Calculated properties

compound; symmetry; system; method; result; measured
Cs2PtZn intermetallic; P-3m1; -; r2SCAN+rVV10; bulk modulus B0 22 GPa; -
ZrSF2; Pmma; (001) face; r2SCAN; surface energy γ 0.5 J m-2; -
Ta48Ge15Se; P1; -; r2SCAN; formation energy per atom -0.3 eV per atom; -
sodium copper vanadium oxide Na2CuV2O8; P21; -; r2SCAN+U; bulk modulus B0 40 GPa; -
Cu2HgTeI2; P31; -; r2SCAN+rVV10; average volume per atom 30 Å3/atom; -
BP; R3m; -; HSE06; calculated Eg 2.0 eV; BP (zinc blende, F-43m): band gap 2.0 eV
hexagonal Ni3In; -; -; r2SCAN; formation energy per atom -0.1 eV per atom; formation enthalpy -47.1 kJ/mol (at 298 K)
ordered Ga0.25Al0.75As; P-43m; -; HSE06; calculated Eg 1.9 eV; Ga0.25Al0.75As (alloy, F-43m): band gap 2.0 eV (300 K, indirect, Schottky barrier photoresponse)